Relaxed structures from a DFT study of Sn on Se's site in GeSe (Pnma)

They can include metastable forms and reference structures, such as a clean host or a free molecule. Learned potentials proposed many of the starting structures, and made any amorphous part.

A periodic cell (Ge48Se47Sn, charge +4), relaxed in r2SCAN+rVV10:
96
Lattice="-10.9665 0 9.0978 10.9665 0 9.0978 0 11.3908 9.0978" pbc="T T T"
Se -1.657 0.946 2.259
Ge -1.402 2.834 3.961
Ge 1.331 4.781 5.086
Ge 0.589 0.952 5.363
Ge -4.168 0.941 6.186
Se 1.592 2.875 6.761
Se -1.614 4.748 6.815
Se 1.663 6.657 6.83
Se -1.578 0.947 6.889
Ge 4.102 2.793 7.318
Ge -1.223 2.93 8.538
Ge -1.354 6.646 8.517
Se 3.859 4.675 9.042
Se -7.104 0.954 9.117
Se 3.874 0.953 9.057
Se -3.789 2.854 9.1
Se 7.093 2.864 9.107
Se -3.858 6.609 9.155
Ge -9.61 0.952 9.648
Ge 1.387 0.951 9.636
Ge 1.34 4.691 9.632
Ge 1.256 8.497 9.72
Ge -3.805 0.946 10.6
Ge 6.789 0.947 10.795
Ge 6.839 4.75 10.835
Ge -4.127 8.539 10.827
Ge -4.082 4.743 10.871
Se -1.516 0.95 11.412
Se -9.379 2.827 11.412
Se 1.624 2.82 11.352
Se -1.61 4.743 11.433
Se 1.6 6.566 11.357
Se -1.603 8.53 11.402
Se 1.59 10.462 11.41
Ge -6.966 3.322 11.556
Ge 4.008 9.973 11.55
Ge 4.111 6.474 11.884
Ge -6.858 6.819 11.894
Ge 4.127 2.813 11.959
Sn -5.683 0.954 12.536
Ge -1.281 2.869 13.119
Ge -1.334 6.653 13.14
Ge -1.393 10.448 13.052
Se -7.107 4.826 13.51
Se 3.857 8.467 13.501
Se 7.092 2.841 13.638
Se -3.868 10.44 13.637
Se 3.875 0.948 13.691
Se 3.854 4.693 13.659
Se 7.105 6.628 13.665
Se -3.854 6.659 13.663
Se -7.109 8.605 13.663
Se -3.812 2.784 13.801
Ge 1.336 8.512 14.185
Ge 1.378 0.954 14.287
Ge 1.367 4.731 14.253
Ge 6.832 4.729 15.364
Ge -4.191 4.821 15.395
Ge 6.764 8.466 15.396
Ge -4.126 8.556 15.362
Ge -3.977 0.951 15.647
Se 1.673 6.646 15.931
Se -1.61 8.531 15.923
Se 9.275 8.544 15.939
Se 1.598 10.418 15.857
Se -1.512 0.951 16.043
Se 1.631 2.862 15.984
Se -1.687 4.748 15.951
Ge 4.109 10.506 16.42
Ge 4.12 2.855 16.528
Ge -6.823 6.606 16.543
Ge -6.839 10.444 16.533
Ge 4.155 6.689 16.553
Ge -1.353 6.641 17.632
Ge -1.218 10.357 17.636
Ge -1.363 2.895 17.713
Ge 9.607 10.395 17.705
Se 3.863 8.621 18.145
Se -3.784 10.429 18.199
Se 7.096 10.429 18.2
Se 3.829 4.729 18.313
Se -3.855 6.68 18.26
Se -7.122 8.562 18.313
Ge 1.346 8.607 18.728
Ge 1.241 4.803 18.831
Ge -4.079 8.546 19.974
Se -1.606 4.759 20.514
Se 1.598 6.735 20.457
Se -1.609 8.547 20.542
Se 1.626 10.475 20.451
Ge 4.127 10.48 21.052
Ge -1.291 10.426 22.226
Ge -1.338 6.64 22.25
Se -3.821 10.512 22.899
Ge 1.369 8.575 23.348
Se 1.638 10.437 25.082

A periodic cell (Ge48Se47Sn, charge +3, atomic moments summing to 0.6 μB), relaxed in r2SCAN+rVV10:
96
Lattice="-10.9665 0 9.0978 10.9665 0 9.0978 0 11.3908 9.0978" pbc="T T T"
Se -1.652 0.946 2.261
Ge -1.403 2.843 3.957
Ge 1.318 4.77 5.061
Ge 0.581 0.959 5.376
Ge -4.186 0.944 6.174
Ge 6.977 0.933 6.536
Se 1.567 2.879 6.768
Se -1.641 4.745 6.83
Se 1.603 6.653 6.789
Se -1.602 0.948 6.891
Ge 4.082 2.808 7.316
Ge -1.253 2.925 8.549
Ge -1.35 6.64 8.537
Se 3.842 4.707 9.007
Se -7.092 0.964 9.097
Se 3.862 0.962 9.058
Se -3.815 2.855 9.117
Se 7.091 2.858 9.117
Se -3.86 6.616 9.147
Ge 1.375 0.957 9.621
Ge 1.338 4.716 9.623
Ge -9.58 0.961 9.65
Ge 1.305 8.527 9.686
Ge -3.87 0.95 10.642
Ge 6.797 0.941 10.803
Ge 6.826 4.75 10.831
Ge -4.139 8.531 10.829
Ge -4.102 4.755 10.866
Se 1.611 2.832 11.337
Se 1.623 6.596 11.339
Se -1.564 0.946 11.431
Se -9.33 2.849 11.386
Se -1.626 4.746 11.448
Se -1.619 8.526 11.404
Se 1.631 10.462 11.393
Ge -6.896 3.372 11.596
Ge 4.071 9.966 11.606
Ge 4.111 2.834 11.931
Ge 4.121 6.53 11.923
Ge -6.848 6.781 11.932
Sn -5.84 0.986 12.532
Ge -1.318 2.862 13.14
Ge -1.347 6.655 13.144
Ge -1.395 10.442 13.054
Se 3.851 0.957 13.648
Se 7.085 2.849 13.629
Se -7.111 4.828 13.592
Se 3.849 8.487 13.578
Se -3.879 10.433 13.633
Se 3.836 4.704 13.652
Se -3.863 6.647 13.68
Se 7.101 6.641 13.674
Se -7.129 8.614 13.652
Se -3.833 2.775 13.812
Ge 1.339 4.737 14.219
Ge 1.314 8.538 14.158
Ge 1.355 0.957 14.253
Ge 6.812 4.738 15.357
Ge -4.187 4.795 15.419
Ge 6.785 8.486 15.416
Ge -4.153 8.551 15.363
Se 1.62 2.863 15.944
Se 1.606 6.662 15.883
Se -1.641 8.538 15.933
Se 1.567 10.425 15.867
Se -1.522 0.945 16.046
Se -1.678 4.752 15.961
Se 9.296 8.536 15.96
Ge -6.875 6.621 16.44
Ge 4.095 6.694 16.439
Ge 4.082 10.504 16.417
Ge 4.111 2.873 16.48
Ge -6.847 10.44 16.49
Ge -1.357 6.645 17.643
Ge -1.255 10.359 17.65
Ge -1.358 2.891 17.714
Ge 9.615 10.393 17.714
Se 3.845 8.603 18.109
Se 3.835 4.792 18.176
Se -3.861 6.668 18.244
Se -7.121 8.52 18.19
Se -3.818 10.438 18.215
Se 7.098 10.421 18.21
Ge 1.344 8.597 18.718
Ge 1.292 4.793 18.787
Ge -4.112 8.534 19.959
Se 1.619 6.719 20.44
Se 1.61 10.474 20.435
Se -1.619 4.763 20.502
Se -1.632 8.543 20.539
Ge 4.109 10.478 21.023
Ge -1.347 6.638 22.238
Ge -1.324 10.418 22.244
Se -3.829 10.497 22.905
Ge 1.339 8.579 23.317
Se 1.626 10.445 25.047

A periodic cell (Ge48Se47Sn, charge +2), relaxed in r2SCAN+rVV10:
96
Lattice="-10.9665 0 9.0978 10.9665 0 9.0978 0 11.3908 9.0978" pbc="T T T"
Se -1.659 1.005 2.297
Ge -1.404 2.929 3.998
Ge 0.178 0.718 5.304
Sn 3.517 0.59 5.354
Ge -4.299 0.993 6.194
Se 1.904 2.698 6.457
Se 1.649 6.605 6.693
Se -1.578 4.762 6.862
Se -1.748 0.958 6.986
Ge 4.326 2.984 7.433
Ge -1.328 2.945 8.631
Ge -1.312 6.665 8.563
Se -7.142 0.927 9.062
Se 4.047 1.118 9.129
Se -3.832 2.862 9.145
Se 7.124 2.875 9.133
Se 3.897 4.875 9.103
Se -3.829 6.649 9.179
Ge -9.645 0.953 9.641
Ge 1.472 1.014 9.558
Ge 1.403 4.774 9.613
Ge 1.331 8.544 9.626
Ge 6.81 4.797 10.81
Ge -4.117 0.962 10.872
Ge 6.797 1.008 10.886
Ge -4.088 4.745 10.852
Ge -4.127 8.491 10.942
Se 1.66 2.882 11.306
Se 1.612 6.655 11.33
Se -1.608 0.966 11.4
Se -9.353 2.803 11.397
Se 1.522 10.444 11.355
Ge -6.836 3.18 11.495
Se -1.614 4.739 11.462
Se -1.6 8.525 11.477
Ge -6.878 6.838 11.741
Ge 4.159 2.94 11.933
Ge 4.123 6.698 11.913
Ge 3.951 10.595 11.994
Ge -1.504 10.483 13.039
Ge -1.369 2.827 13.149
Ge -1.342 6.618 13.21
Se -7.038 4.841 13.368
Se 3.864 1.021 13.616
Se 3.873 4.817 13.637
Se -7.12 8.617 13.56
Se 3.836 8.623 13.62
Se 7.072 2.908 13.673
Se -3.858 6.638 13.712
Se 7.108 6.664 13.71
Se -3.921 10.46 13.673
Se -3.903 2.809 13.759
Ge -9.507 4.721 14.008
Ge 1.362 1.006 14.187
Ge 1.39 4.793 14.237
Ge 1.332 8.47 14.168
Ge -4.01 0.915 15.407
Ge -4.123 4.759 15.442
Ge 6.859 4.778 15.437
Ge -4.136 8.529 15.418
Ge 6.833 8.554 15.394
Se 1.556 10.49 15.715
Se 1.624 2.885 15.924
Se -1.579 0.946 16.01
Se -1.612 4.755 15.968
Se 1.668 6.668 15.972
Se -1.628 8.576 15.96
Se 9.328 8.561 15.977
Ge -6.847 6.716 16.442
Ge -6.896 10.46 16.423
Ge 4.106 2.855 16.522
Ge 4.171 6.77 16.574
Ge 4.967 10.824 16.61
Ge -1.332 2.882 17.691
Ge -1.348 6.665 17.66
Ge 9.695 10.418 17.691
Ge -1.397 10.384 17.76
Se -7.139 8.593 18.147
Se -3.864 6.686 18.208
Se 3.909 8.653 18.158
Se -3.887 10.464 18.241
Se 3.836 4.708 18.316
Se 7.201 10.422 18.403
Ge 1.419 8.641 18.643
Ge 1.265 4.759 18.813
Ge -4.173 8.562 19.935
Se 1.566 6.742 20.405
Se 1.63 10.535 20.378
Se -1.634 4.8 20.489
Se -1.656 8.574 20.498
Ge 4.116 10.526 20.985
Ge -1.35 6.694 22.209
Ge -1.333 10.457 22.19
Se -3.865 10.469 22.783
Ge 1.352 8.551 23.238
Se 1.589 10.459 24.956

A periodic cell (Ge24Se23Sn, charge +2), relaxed in r2SCAN+rVV10:
48
Lattice="0 -3.7969 -9.0978 0 -11.3908 0 -10.9665 0 -4.5489" pbc="T T T"
Se -9.343 -8.524 -11.501
Se -9.433 -4.731 -11.485
Se -9.137 -12.451 -11.345
Ge -6.851 -8.317 -10.865
Ge -6.349 -11.995 -10.742
Ge -7.072 -4.717 -10.7
Ge -1.36 -4.709 -9.585
Ge -1.337 -8.654 -9.527
Sn -7.481 -13.833 -9.162
Se -7.036 -10.195 -9.182
Se -3.79 -12.387 -9.073
Se -7.304 -6.564 -9.086
Se -3.842 -4.806 -9.054
Se -3.822 -8.619 -9.041
Ge -9.502 -10.493 -8.712
Ge -9.796 -6.756 -8.489
Ge -10.538 -3.037 -8.221
Ge -4.103 -10.504 -7.375
Ge -4.106 -2.905 -7.386
Ge -4.151 -6.729 -7.347
Se -8.927 -12.546 -7.234
Se -9.275 -8.653 -6.893
Se -1.618 -10.501 -6.779
Se -1.651 -6.681 -6.788
Se -1.641 -2.888 -6.815
Se -9.552 -4.864 -6.732
Ge -7.044 -4.565 -6.383
Ge -6.771 -8.489 -6.326
Ge -6.269 -12.263 -6.014
Ge -1.351 -12.385 -5.144
Ge -1.254 -8.575 -5.106
Ge -1.359 -4.784 -5.143
Se -7.065 -6.511 -4.717
Se -3.803 -4.763 -4.583
Se -3.857 -12.404 -4.484
Se -7.006 -10.352 -4.542
Se -3.739 -8.598 -4.531
Se -7.131 -2.806 -4.547
Ge -9.502 -10.428 -4.07
Ge -9.643 -2.819 -4.096
Ge -9.522 -6.732 -3.962
Ge -4.096 -6.688 -2.902
Ge -4.214 -2.954 -2.857
Ge -4.142 -10.444 -2.806
Se -1.653 -10.502 -2.25
Se -1.647 -6.676 -2.2
Se -1.688 -2.905 -2.117
Ge -1.29 -8.603 -0.564

A periodic cell (Ge24Se23Sn, charge +2), relaxed in r2SCAN+rVV10:
48
Lattice="0 -3.7969 -9.0978 0 -11.3908 0 -10.9665 0 -4.5489" pbc="T T T"
Se -9.339 -8.496 -11.509
Se -9.112 -12.366 -11.399
Se -9.377 -4.675 -11.428
Ge -6.482 -12.048 -10.767
Ge -6.856 -8.332 -10.847
Ge -7.011 -4.724 -10.649
Ge -1.357 -4.704 -9.594
Ge -1.359 -8.655 -9.531
Se -7.061 -10.224 -9.188
Se -3.765 -12.394 -9.069
Se -7.306 -6.586 -9.058
Se -3.836 -8.617 -9.039
Se -3.833 -4.806 -9.035
Sn -7.315 -2.517 -9.001
Ge -9.523 -10.515 -8.712
Ge -9.816 -6.766 -8.487
Ge -10.587 -3.035 -8.219
Ge -4.093 -10.514 -7.382
Ge -4.059 -2.895 -7.369
Ge -4.146 -6.735 -7.335
Se -8.947 -12.573 -7.243
Se -9.304 -8.662 -6.888
Se -1.608 -10.495 -6.777
Se -1.643 -6.682 -6.783
Se -1.601 -2.888 -6.807
Se -9.583 -4.853 -6.731
Ge -6.796 -8.473 -6.366
Ge -7.102 -4.51 -6.41
Ge -6.27 -12.247 -6.03
Ge -1.349 -12.374 -5.136
Ge -1.263 -8.573 -5.096
Ge -1.374 -4.786 -5.13
Se -7.07 -6.476 -4.773
Se -6.996 -10.336 -4.56
Se -3.817 -4.767 -4.593
Se -7.116 -2.783 -4.553
Se -3.86 -12.404 -4.505
Se -3.752 -8.597 -4.534
Ge -9.481 -10.403 -4.055
Ge -9.534 -6.681 -4.024
Ge -9.63 -2.758 -4.05
Ge -4.138 -6.695 -2.901
Ge -4.248 -2.951 -2.879
Ge -4.165 -10.446 -2.818
Se -1.671 -10.496 -2.253
Se -1.677 -6.671 -2.21
Se -1.713 -2.904 -2.117
Ge -1.28 -8.594 -0.575

A periodic cell (Ge48Se47Sn, charge +2), relaxed in r2SCAN+rVV10:
96
Lattice="-10.9665 0 9.0978 10.9665 0 9.0978 0 11.3908 9.0978" pbc="T T T"
Se -1.679 0.933 2.245
Ge -1.366 2.819 3.955
Sn 3.395 1.425 4.296
Ge 0.465 0.723 5.387
Ge -4.199 0.962 6.215
Se 2.022 2.66 6.417
Se -1.551 4.745 6.785
Se 1.69 6.594 6.77
Se -1.639 0.948 6.967
Ge 4.55 2.854 7.589
Ge -1.29 6.705 8.437
Ge -1.315 2.957 8.594
Se -3.821 6.713 8.975
Se 3.907 0.926 9.12
Se -3.825 2.88 9.071
Se 3.919 4.77 9.129
Se -7.117 0.943 9.15
Se 7.08 2.864 9.152
Ge 1.388 0.975 9.631
Ge 1.399 4.707 9.605
Ge 1.339 8.469 9.552
Ge -9.633 0.935 9.707
Ge -4.099 4.829 10.695
Ge -4.176 8.551 10.716
Ge 6.775 0.913 10.804
Ge -4.097 1.006 10.819
Ge 6.845 4.772 10.89
Se -1.592 0.99 11.34
Se -1.586 4.805 11.323
Se 1.606 6.608 11.297
Se 1.484 10.339 11.292
Se 1.627 2.85 11.359
Se -1.654 8.55 11.365
Se -9.29 2.647 11.566
Ge 4.134 2.873 11.944
Ge 4.103 6.648 11.93
Ge -6.756 6.82 11.897
Ge 3.884 10.411 12.023
Ge -5.829 3.171 12.301
Ge -1.188 2.903 12.952
Ge -1.422 10.444 13.021
Ge -1.305 6.675 13.071
Se 3.872 0.979 13.639
Se 7.098 2.844 13.65
Se 3.867 4.76 13.64
Se -7.079 8.636 13.641
Se -6.897 5.006 13.654
Se 7.112 6.65 13.66
Se -3.808 6.681 13.693
Se 3.767 8.535 13.667
Se -3.871 10.442 13.678
Se -3.755 2.922 13.788
Ge -9.437 4.731 14.059
Ge 1.374 0.95 14.225
Ge 1.372 4.718 14.229
Ge 1.254 8.44 14.287
Ge 6.837 8.557 15.35
Ge -4.104 0.937 15.408
Ge 6.883 4.746 15.376
Ge -4.136 8.556 15.409
Ge -4.088 4.878 15.471
Se 9.36 8.6 15.844
Se -1.62 0.995 15.931
Se 1.632 2.841 15.935
Se -1.601 4.769 15.985
Se 1.621 6.569 15.979
Se -1.634 8.548 16.007
Se 1.486 10.341 15.994
Ge 4.042 10.491 16.41
Ge 4.127 2.823 16.534
Ge 4.149 6.614 16.489
Ge -6.778 6.675 16.504
Ge -6.836 10.473 16.522
Ge 9.627 10.456 17.603
Ge -1.345 2.86 17.66
Ge -1.332 6.657 17.713
Ge -1.358 10.378 17.768
Se 3.871 8.589 18.109
Se 7.096 10.464 18.14
Se -7.106 8.565 18.213
Se 3.943 4.728 18.252
Se -3.845 6.671 18.292
Se -3.872 10.47 18.254
Ge 1.359 8.537 18.743
Ge 1.497 4.646 18.945
Ge -4.154 8.576 19.986
Se 1.622 10.466 20.417
Se -1.593 4.739 20.498
Se 1.686 6.656 20.489
Se -1.639 8.569 20.533
Ge 4.129 10.496 21.014
Ge -1.344 6.658 22.221
Ge -1.375 10.495 22.2
Se -3.91 10.506 22.745
Ge 1.382 8.541 23.313
Se 1.628 10.448 25.025

A periodic cell (Ge24Se23Sn, charge +1, atomic moments summing to 0.6 μB), relaxed in r2SCAN+rVV10:
48
Lattice="0 -3.7969 -9.0978 0 -11.3908 0 -10.9665 0 -4.5489" pbc="T T T"
Se -9.339 -8.517 -11.526
Se -9.422 -4.743 -11.454
Se -9.131 -12.368 -11.386
Ge -6.862 -8.385 -10.881
Ge -6.587 -12.18 -10.731
Ge -7.087 -4.656 -10.642
Ge -1.33 -4.72 -9.603
Ge -1.311 -8.658 -9.543
Se -7.071 -10.267 -9.204
Se -7.277 -6.621 -9.114
Se -3.754 -12.417 -9.002
Se -3.795 -8.622 -9.016
Se -3.797 -4.82 -9.038
Sn -7.191 -2.594 -8.809
Ge -9.525 -10.524 -8.703
Ge -9.742 -6.775 -8.481
Ge -10.417 -3.07 -8.251
Ge -4.116 -10.515 -7.352
Ge -4.153 -6.731 -7.339
Ge -4.073 -2.946 -7.326
Se -8.987 -12.529 -7.194
Se -9.281 -8.685 -6.873
Se -1.607 -2.897 -6.764
Se -1.636 -10.514 -6.729
Se -1.666 -6.699 -6.746
Se -9.464 -4.88 -6.744
Ge -6.917 -4.607 -6.396
Ge -6.786 -8.533 -6.293
Ge -6.377 -12.313 -6.066
Ge -1.364 -12.384 -5.07
Ge -1.361 -4.804 -5.095
Ge -1.308 -8.59 -5.045
Se -7.112 -6.59 -4.694
Se -7.114 -2.837 -4.57
Se -3.853 -12.422 -4.467
Se -7.024 -10.409 -4.516
Se -3.786 -8.597 -4.484
Se -3.807 -4.789 -4.508
Ge -9.623 -2.824 -4.105
Ge -9.517 -10.407 -4.03
Ge -9.554 -6.714 -4.038
Ge -4.197 -10.464 -2.779
Ge -4.179 -6.716 -2.816
Ge -4.214 -2.954 -2.814
Se -1.68 -10.491 -2.233
Se -1.68 -6.695 -2.182
Se -1.662 -2.914 -2.137
Ge -1.281 -8.605 -0.54

A periodic cell (Ge48Se47Sn, charge +1, atomic moments summing to 0.6 μB), relaxed in r2SCAN+rVV10:
96
Lattice="-10.9665 0 9.0978 10.9665 0 9.0978 0 11.3908 9.0978" pbc="T T T"
Se -1.66 0.96 2.264
Ge -1.389 2.842 3.973
Sn 3.832 1.195 4.878
Ge 1.426 4.758 5.006
Ge 0.532 0.802 5.362
Ge -4.18 0.956 6.224
Se 1.891 2.709 6.506
Se -1.566 4.744 6.835
Se 1.634 6.627 6.792
Se -1.621 0.95 6.953
Ge 4.47 2.851 7.538
Ge -1.328 6.673 8.522
Ge -1.338 2.929 8.626
Se 3.921 0.91 9.065
Se -7.101 0.952 9.13
Se -3.846 2.853 9.112
Se 7.077 2.867 9.135
Se 3.891 4.79 9.126
Se -3.847 6.654 9.072
Ge 1.392 0.974 9.615
Ge 1.373 4.72 9.617
Ge 1.342 8.54 9.634
Ge -9.583 0.996 9.726
Ge 6.785 0.928 10.799
Ge -4.151 4.757 10.799
Ge -4.154 8.541 10.766
Ge -4.114 0.976 10.86
Ge 6.833 4.773 10.87
Se 1.621 2.843 11.344
Se 1.589 6.622 11.324
Se -1.597 0.965 11.388
Se -1.61 4.764 11.37
Se -1.628 8.549 11.372
Se 1.526 10.434 11.384
Se -9.224 2.829 11.483
Ge 4.125 2.848 11.922
Ge 4.094 6.619 11.918
Ge -6.84 6.764 11.886
Ge -6.672 3.005 12.007
Ge 3.916 10.482 12.15
Ge -1.409 10.447 13.035
Ge -1.292 2.875 13.073
Ge -1.335 6.655 13.082
Se 3.87 0.965 13.632
Se 3.867 4.731 13.625
Se -7.036 4.906 13.605
Se -7.11 8.599 13.632
Se -3.798 2.867 13.689
Se 7.097 2.857 13.662
Se 7.11 6.643 13.697
Se -3.844 6.663 13.679
Se 3.81 8.496 13.664
Se -3.879 10.449 13.667
Ge 1.36 0.946 14.228
Ge 1.357 4.714 14.21
Ge 1.288 8.47 14.225
Ge -4.022 0.989 15.412
Ge -4.098 4.773 15.379
Ge 6.878 4.75 15.41
Ge -4.134 8.543 15.397
Ge 6.838 8.554 15.396
Se 1.622 2.835 15.932
Se 1.603 6.598 15.924
Se 9.353 8.573 15.924
Se -1.529 0.971 15.959
Se -1.605 4.765 15.969
Se -1.629 8.542 15.984
Se 1.495 10.361 15.966
Ge 4.038 10.515 16.334
Ge 4.123 2.847 16.512
Ge 4.12 6.632 16.467
Ge -6.836 6.685 16.505
Ge -6.855 10.463 16.507
Ge -1.34 2.87 17.658
Ge -1.355 6.646 17.695
Ge 9.623 10.447 17.662
Ge -1.36 10.371 17.756
Se 3.871 8.558 18.119
Se 3.881 4.758 18.201
Se -7.113 8.576 18.223
Se 7.098 10.458 18.174
Se -3.87 6.661 18.266
Se -3.868 10.458 18.252
Ge 1.38 8.555 18.712
Ge 1.389 4.712 18.84
Ge -4.154 8.569 19.975
Se 1.618 10.468 20.411
Se -1.606 4.746 20.498
Se 1.619 6.677 20.462
Se -1.639 8.556 20.53
Ge 4.123 10.47 21.014
Ge -1.354 6.656 22.224
Ge -1.377 10.464 22.217
Se -3.902 10.49 22.792
Ge 1.353 8.551 23.315
Se 1.614 10.445 25.04

A periodic cell (Ge24Se23Sn, charge +1, atomic moments summing to 0.6 μB), relaxed in r2SCAN+rVV10:
48
Lattice="0 -3.7969 -9.0978 0 -11.3908 0 -10.9665 0 -4.5489" pbc="T T T"
Se -9.171 -12.286 -11.48
Se -9.2 -8.496 -11.502
Se -9.101 -4.654 -11.425
Ge -6.76 -8.457 -10.752
Ge -6.729 -12.15 -10.735
Ge -6.648 -4.804 -10.693
Ge -1.355 -12.394 -9.622
Ge -1.312 -8.668 -9.561
Ge -1.286 -4.719 -9.604
Se -7.166 -10.322 -9.102
Se -7.178 -6.639 -9.063
Se -3.821 -12.443 -9.005
Se -3.779 -8.612 -9.013
Se -3.749 -4.842 -9.019
Sn -7.238 -2.77 -9.023
Ge -9.688 -10.413 -8.583
Ge -9.702 -6.63 -8.56
Ge -10.336 -2.865 -8.194
Ge -4.12 -10.53 -7.341
Ge -4.057 -6.735 -7.306
Ge -3.998 -2.963 -7.287
Se -9.352 -8.516 -6.891
Se -9.411 -12.257 -6.825
Se -1.61 -10.496 -6.758
Se -1.554 -6.699 -6.754
Se -9.432 -4.781 -6.784
Se -1.526 -2.902 -6.78
Ge -6.909 -12.344 -6.423
Ge -6.828 -8.468 -6.402
Ge -6.911 -4.571 -6.435
Ge -1.276 -12.373 -5.101
Ge -1.269 -8.597 -5.06
Ge -1.282 -4.793 -5.091
Se -7.078 -6.533 -4.754
Se -7.039 -10.397 -4.704
Se -7.084 -2.781 -4.684
Se -3.759 -12.425 -4.56
Se -3.756 -4.817 -4.57
Se -3.766 -8.61 -4.545
Ge -9.474 -10.404 -4.053
Ge -9.534 -6.608 -4.085
Ge -9.532 -2.765 -3.995
Ge -4.186 -10.528 -2.89
Ge -4.197 -6.731 -2.879
Ge -4.159 -2.918 -2.91
Se -1.712 -10.481 -2.217
Se -1.72 -6.707 -2.186
Se -1.617 -2.906 -2.151

A periodic cell (Ge24Se23Sn, charge +1, atomic moments summing to 0.6 μB), relaxed in r2SCAN+rVV10:
48
Lattice="0 -3.7969 -9.0978 0 -11.3908 0 -10.9665 0 -4.5489" pbc="T T T"
Se -9.163 -12.317 -11.51
Se -9.236 -8.532 -11.505
Se -9.152 -4.691 -11.452
Ge -6.706 -12.171 -10.74
Ge -6.796 -8.485 -10.741
Ge -6.712 -4.835 -10.686
Ge -1.393 -12.397 -9.602
Ge -1.358 -8.647 -9.566
Ge -1.362 -4.747 -9.593
Se -7.2 -10.354 -9.096
Se -7.251 -6.656 -9.065
Sn -7.402 -2.781 -9.089
Se -3.858 -12.436 -9.001
Se -3.819 -8.619 -9.002
Se -3.82 -4.838 -9
Ge -9.724 -10.427 -8.586
Ge -9.786 -6.661 -8.554
Ge -10.186 -2.869 -8.261
Ge -4.132 -10.532 -7.327
Ge -4.084 -6.742 -7.294
Ge -4.054 -2.954 -7.278
Se -9.381 -8.534 -6.886
Se -9.491 -12.26 -6.795
Se -1.624 -10.502 -6.763
Se -1.578 -6.699 -6.762
Se -9.51 -4.792 -6.773
Se -1.569 -2.898 -6.786
Ge -7.012 -4.589 -6.461
Ge -7.008 -12.373 -6.435
Ge -6.845 -8.483 -6.429
Ge -1.295 -12.385 -5.097
Ge -1.287 -8.6 -5.075
Ge -1.276 -4.781 -5.1
Se -7.094 -6.534 -4.785
Se -7.063 -10.439 -4.74
Se -7.137 -2.811 -4.696
Se -3.75 -4.812 -4.565
Se -3.778 -12.425 -4.546
Se -3.779 -8.615 -4.536
Ge -9.503 -10.432 -4.076
Ge -9.56 -6.652 -4.089
Ge -9.583 -2.82 -4.014
Ge -4.202 -10.522 -2.88
Ge -4.199 -6.725 -2.881
Ge -4.16 -2.927 -2.896
Se -1.743 -10.486 -2.196
Se -1.736 -6.71 -2.178
Se -1.684 -2.908 -2.149

A periodic cell (Ge48Se47Sn, charge +4), relaxed in r2SCAN+rVV10:
96
Lattice="-10.9665 0 9.0978 10.9665 0 9.0978 0 11.3908 9.0978" pbc="T T T"
Se -1.694 0.949 2.249
Ge -1.374 2.84 3.94
Ge 0.411 0.817 5.35
Se 2.217 2.685 6.136
Ge -4.187 0.988 6.208
Se -1.514 4.753 6.803
Se 1.72 6.622 6.759
Se -1.596 0.977 6.973
Ge 4.634 2.895 7.552
Ge -1.279 6.656 8.502
Ge -1.232 2.959 8.587
Se 3.904 1.011 9.088
Se -3.767 2.851 9.12
Se 7.085 2.876 9.143
Se 3.944 4.79 9.089
Se -7.131 0.987 9.201
Se -3.856 6.637 9.16
Ge -9.667 0.93 9.641
Ge 1.396 1.09 9.635
Ge 1.436 4.733 9.605
Ge 1.367 8.505 9.637
Ge -3.854 4.735 10.704
Ge 6.753 0.926 10.809
Ge -4.037 0.956 10.89
Ge 6.818 4.792 10.863
Ge -4.119 8.581 10.87
Se 1.646 6.61 11.314
Se -1.566 0.97 11.446
Se -9.536 2.768 11.45
Se 1.645 2.922 11.378
Se -1.593 8.558 11.423
Se 1.588 10.418 11.364
Se -1.552 4.756 11.504
Ge -6.024 3.725 11.676
Ge 4.105 10.216 11.732
Ge -6.852 7.099 11.794
Ge 4.153 6.604 11.946
Ge 4.14 2.92 11.986
Sn -7.561 1.644 12.86
Ge -1.414 10.488 13.044
Ge -1.356 2.812 13.201
Ge -1.3 6.718 13.196
Se -6.875 5.178 13.439
Se 7.104 2.865 13.646
Se 3.862 8.562 13.606
Se 3.866 1.065 13.713
Se -3.884 2.86 13.732
Se 3.891 4.788 13.692
Se 7.128 6.644 13.672
Se -3.798 6.689 13.693
Se -7.118 8.761 13.653
Se -3.86 10.465 13.696
Ge -9.431 4.825 13.98
Ge 1.364 1.023 14.327
Ge 1.399 4.777 14.302
Ge 1.351 8.507 14.253
Ge -4.088 0.92 15.436
Ge 6.912 4.743 15.386
Ge -4.079 4.814 15.414
Ge 6.811 8.533 15.354
Ge -4.112 8.567 15.428
Se 1.551 10.438 15.904
Se -1.6 0.957 15.964
Se 1.65 2.917 16.044
Se -1.599 4.764 15.974
Se 1.708 6.658 16.008
Se 9.323 8.543 15.953
Se -1.604 8.561 15.993
Ge 4.089 10.6 16.399
Ge -6.758 6.691 16.508
Ge 4.141 2.882 16.642
Ge 4.215 6.73 16.605
Ge -6.834 10.52 16.553
Ge -1.348 2.853 17.656
Ge -1.33 6.654 17.696
Ge 9.606 10.438 17.676
Ge -1.298 10.374 17.764
Se 3.869 8.715 18.125
Se -7.074 8.595 18.249
Se 7.089 10.427 18.195
Se -3.816 10.494 18.248
Se -3.836 6.681 18.258
Se 3.852 4.743 18.46
Ge 1.334 8.706 18.702
Ge 1.328 4.835 18.902
Ge -4.124 8.586 19.938
Se 1.618 10.589 20.418
Se -1.622 4.762 20.492
Se 1.6 6.832 20.464
Se -1.641 8.572 20.532
Ge 4.12 10.63 21.059
Ge -1.342 6.661 22.22
Ge -1.359 10.442 22.251
Se -3.894 10.467 22.788
Ge 1.352 8.618 23.35
Se 1.63 10.483 25.095
